Calculated properties

CsCl-type nickel monoaluminide / PET-MAD-S 1.6 (machine-learned potential) / cell volume per atom 11.7 A^3/atom; vs lab value: volume = 11.96 Å³/atom (diffraction)